Simulation summary

Q: What does LAK give for In6N2As3Sb [P3m1] (-3% uniaxial strain along [11-20])?
A: The mean atomic volume is 25.9 Å³ per atom.

Q: What does PET-MAD-S 1.6 (machine-learned potential) give for NbSi3C4 [P3m1]?
A: The formation energy is -0.15 eV per atom.

Task: estimate the GGA-PBEsol result for Co2GdKO6 [#123].
Answer: D(E) averaged from about 0.2 eV below to about 0.2 eV above EF 0.696 states/eV per atom, degree of spin polarisation around EF -57.18 % and maximum local spin moment 6.786 Bohr magnetons

Q: What does PET-OMat-S (machine-learned potential) give for Na2CoHfO4 [C2/m]?
A: The Hill-averaged shear modulus GH is 60.40 GPa, the isotropic Young's modulus in the Voigt–Reuss–Hill (VRH) scheme is 151.0 GPa, the Poisson's ratio (Voigt–Reuss–Hill average) is 0.250, the polycrystalline longitudinal sound velocity is 5.445 km s⁻¹, the polycrystalline transverse sound velocity is 3.143 km s⁻¹ and the θD^el is 456.4 K.

Q: What does DFT-LDA give for double perovskite InO6Sr2Ta (remark: doubtful: it includes the strain energy of another functional's geometry)?
A: The energy relative to the C2/m phase is -5.51 meV/atom.

Task: estimate the GGA-PBE result for anatase-type tin(IV) oxide (uniaxial [110] strain of -3%, laterally clamped).
Answer: strain energy 7.439 meV/atom and uniaxial stress σ (positive in tension) -5.571 GPa

Task: estimate the rVV10 result for PtS4Sn [#12].
Answer: computed E_gap 0.59 eV

Task: estimate the GGA-PBEsol result for Ge3Ni8Si5 [#6] (-0.75% (001) biaxial strain).
Answer: a-axis length 5.183 Å, b 3.332 Å, cell length c 11.31 Å, crystal density 7.042 g cm⁻³, mean nearest-neighbor separation 2.279 Å and shortest Si–neighbor distance in the first coordination shell 2.256 Å

In the lab, AgCl (Fm-3m) shows a bulk modulus of 44 GPa.
Task: estimate the PBE+D3 result for rock-salt AgCl [Fm-3m].
Answer: K0 50 GPa

Q: What does GFN1-xTB (tight binding) give for MoNbSSe3 [#156] (remark: doubtful: it relaxed to a cell whose proportions differ from the given one's by over 8%; without LO-TO splitting)?
A: The maximum zone-center phonon frequency (no LO-TO splitting) is 350 cm-1.

Task: estimate the GGA-PBEsol result for Ag2Li2Ta3NbO12 [R3] (+0.8% biaxial strain in the (0001) plane).
Answer: computed E_gap 2.06 eV

Task: estimate the r²SCAN result for LiAgF4 [P21/c] (+3% uniaxial strain along [100]).
Answer: strain energy 2.068 meV/atom and uniaxial stress σ (positive in tension) 1.706 GPa

Experimentally, unstrained TiN (Fm-3m) has a volume of 9.51 Å³/atom (diffraction).
Task: estimate the DFT-LDA result for TiN (titanium(III) nitride) (+2% (001) biaxial strain).
Answer: mean atomic volume 9.4 Å³ per atom

Q: What does GGA-PBEsol give for LuMgO4Y [#107] (remark: without LO-TO splitting)?
A: The maximum zone-center phonon frequency (no LO-TO splitting) is 888 cm-1.

Task: estimate the r²SCAN result for pyrochlore yttrium digermanate [#227] (uniaxial strain ∥ [111]: +1.2%).
Answer: computed Eg (direct) 4.146 eV

Q: What does GGA-PBE give for Pt3Cu5 [P2/m]?
A: The D(E) averaged from about 0.2 eV below to about 0.2 eV above EF is 0.560 states/eV per atom.

Q: What does GGA-PBE give for Cd2HgS2Se [#156] (+0.8% (0001) biaxial strain)?
A: The mean atomic volume is 27.7 Å³ per atom.

Q: What does PET-MAD-S 1.6 (machine-learned potential) give for CuAu-ordered AsGa2Sb [#115]?
A: The formation energy is -0.31 eV per atom.

Task: estimate the GGA-PBE result for YScF6 [P-3m1].
Answer: mean atomic volume 13.7 Å³ per atom

Task: estimate the GGA-PBE result for Al3InO6 [#8].
Answer: mean atomic volume 10.7 Å³ per atom

Task: estimate the PW91 result for an isolated sheet of Mo2Nb2S5Se3 (biaxial in-plane strain ε = +3%).
Answer: electron work function 5.95 eV

Experimentally, CaSi (phase not stated) has a density of 2.39 g/cm³ (orthorhombic).
Task: estimate the GGA-PBE result for CaSi (calcium monosilicide) [#216].
Answer: crystal density 1.436 g cm⁻³, mean nearest-neighbor separation 2.947 Å, a-axis length 6.807 Å and d_min(Ca–any atom) 2.947 Å

Task: estimate the r²SCAN result for CoIrRuTa [#47] (uniaxial [100] strain of +1.6%, laterally clamped).
Answer: D(E) averaged from about 0.2 eV below to about 0.2 eV above EF 0.803 states/eV per atom, ⟨vF⟩ 4.018 10⁵ m/s, strain energy 4.410 meV/atom and uniaxial stress σ (positive in tension) 6.535 GPa

Task: estimate the GGA-PBEsol result for GaNNiV2 [#123] (using the Mn2NiGaN cell parameters).
Answer: magnetization M 0.00 μB/atom

Measurements on unstrained CuAlTe2 (I-42d) find a band gap of 2.06 eV (approximate).
Task: estimate the PBE+D3(BJ) result for chalcopyrite copper aluminium ditelluride (uniaxial strain ∥ [110]: +1.2%).
Answer: computed E_gap 0.96 eV

Task: estimate the GGA-PBEsol result for Nb2ReV [#10].
Answer: polycrystalline transverse sound velocity 2.734 km s⁻¹ and θD^el 366.4 K

Task: estimate the DFT-LDA result for Ge2SiZr [#38].
Answer: D(E) averaged from about 0.2 eV below to about 0.2 eV above EF 0.438 states/eV per atom and ⟨vF⟩ 4.533 10⁵ m/s

Q: What does GGA-PBEsol give for GeMnNa2S4 [#121] (-2.4% (110) biaxial strain)?
A: The magnetization M is 0.00 μB/atom.

Q: What does r²SCAN give for Al3N8Sc5 [#166] (under an applied pressure of 4 GPa)?
A: The mean atomic volume is 10.1 Å³ per atom.

Q: What does GGA-PBE give for Fe2PSi [#26] (magnetic moments reversed on every other (001) plane)?
A: The mean atomic volume is 11.5 Å³ per atom.

Q: What does GGA-PBEsol give for CSi5 [#119] (uniaxial [001] strain of +2%, laterally clamped)?
A: The D(E) averaged from about 0.2 eV below to about 0.2 eV above EF is 0.072 states/eV per atom.

Task: estimate the GGA-PBE result for C2NbTa [#187] (uniaxial strain ∥ [11-20]: +2%).
Answer: mean atomic volume 13.2 Å³ per atom